When IrS2 (P-3m1, no. 164) is calculated with DFT (r2SCAN), the mean atomic volume is 17.6 A^3/atom. In the lab, IrS2 (Pnma) shows a volume of 16.54 Å³/atom (diffraction).